1. GaGeNbO6 (P321), no spin: r2SCAN+U calculated band gap 3.06 eV
2. monoclinic SeSiTe (No. 12): G0W0 with spin-orbit coupling calculated band gap 2.12 eV
3. orthorhombic O5SnZn3 (No. 31): r2SCAN+rVV10 calculated band gap 1.15 eV
4. triclinic Be2Nb2O7 (No. 2): PBEsol calculated band gap 2.57 eV
5. monoclinic Cr3S12Sc2 (No. 12): HSE06 calculated band gap 0.89 eV
6. Cs5Ag5ZnAs4 (P2/m): HSE06 calculated band gap 2.03 eV
7. monoclinic MnRu2Se5 (No. 4): r2SCAN+rVV10 calculated band gap 0.47 eV
8. rhombohedral NaScTe2 (No. 166): r2SCAN+rVV10 calculated band gap 0.97 eV
9. monoclinic Ga3O4 (No. 12): r2SCAN calculated band gap 0.00 eV
10. Bi2B9S9 (P-1), no spin: r2SCAN+rVV10 calculated band gap 0.00 eV
11. triclinic Cu4SnTe4 (No. 1): r2SCAN+rVV10 calculated band gap 0.00 eV
12. monoclinic H2Si3CO5 (No. 8): r2SCAN+rVV10 calculated band gap 6.10 eV
13. In2Ga3N5 (P21): r2SCAN calculated band gap 1.22 eV; vs experiment: In2Ga3N5 (alloy, P63mc): band gap = 2.05 eV (film, optical transmission)
14. monoclinic MgO4SnZr (No. 7): r2SCAN+rVV10 calculated band gap 1.94 eV
15. K2Sr3Si8 (P-43m): r2SCAN calculated band gap 1.12 eV
16. h-dysprosium ferrite: r2SCAN (remark: 4f levels left out) calculated band gap 1.26 eV; vs experiment: DyFeO3 (Pnma): band gap = 2.1 eV (nanostructure)
17. MgTe (Pm-3n): an optimally tuned hybrid with spin-orbit coupling calculated band gap 3.94 eV; vs experiment: MgTe (F-43m): band gap = 3.6 eV
18. Sr8Ru4WTeO24 (P2/m): HSE06 calculated band gap 2.65 eV
19. monoclinic F2O4Ru2V (No. 7): r2SCAN+U calculated band gap 0.11 eV
20. monoclinic CrFeN4ScY (No. 11): r2SCAN calculated band gap 0.44 eV
21. monoclinic CoMnN2Sr (No. 7): r2SCAN calculated band gap 0.16 eV
22. monoclinic BeGa2N4Si (No. 7): r2SCAN calculated band gap 4.14 eV
23. tetragonal O5RuSr (No. 124): r2SCAN calculated band gap 1.06 eV
24. MgMnO3 (R-3): r2SCAN+U calculated band gap 2.60 eV